Computed values

BaLa2MgO5 (I4/mcm, tetragonal), compare: mixture by LDA against the same mixture -> LDA energy relative to the mixture of competing phases 22 meV/atom
potassium hexafluorovanadate(V) (KVF6) (R-3m, rhombohedral) by DFT (r2SCAN) -> computed Eg 3.36 eV
delta-dinickel silicide by DFT (r2SCAN) -> volume 10.7 Å³ per atom; vs expt.: volume 10.92 Å³/atom (diffraction)
Ba2SiSe4 (P2_1/m, monoclinic) by hybrid DFT (HSE06) -> computed smallest direct gap 3.29 eV
strontium nitride iodide (Sr2NI) (R-3m, rhombohedral) by r²SCAN+rVV10 -> ΔEf -1.35 eV atom⁻¹
YbHCl (P4/nmm, tetragonal) by DFT (r2SCAN) -> total magnetic moment per atom 0.00 μB per atom
HfRhPd2(111) surface (P4/mmm, tetragonal) by RPBE -> carbon adsorption energy calculated with the RPBE functional 2.10 eV
ZrO2: monoclinic ZrO2 with 2 Al and 1 Cl added, and 2 Zr removed, in charge state −1, structure 89063f by PBEsol -> energy referenced to the starting point -0.42 eV
CsBCl4 (Pnma, orthorhombic) by r²SCAN+rVV10 -> total magnetic moment per atom 0.00 μB per atom
Ce4H(NH2)3N4 (Cm, monoclinic) by DFT (PBEsol) -> total magnetic moment per atom 0.00 μB per atom
RhPt4SnP (P4/mmm) by DFT (r2SCAN) -> volume 15.6 Å³ per atom
ordered CsPt2Cd0.75Zn0.25 (P2/m, monoclinic) by DFT (PBE) -> computed Eg 0.00 eV
DyBeSi (P6_3/mmc, hexagonal) by DFT (r2SCAN) -> theoretical density 6.36 g/cm3, formation energy with respect to competing phases -54 meV/atom, N(EF) 0.41 per eV per atom
STF-type SiGeO4 at 320 K and 4 bar by PBE-D3(BJ) -> energy relative to quartz 17.8 kJ/mol per T
Na3Al3(PO4)4 (C2/c, monoclinic) by DFT (r2SCAN) -> total magnetic moment per atom 0.00 μB per atom
RbNaMg2H6 (P4/mmm) by r²SCANh -> computed Eg 3.87 eV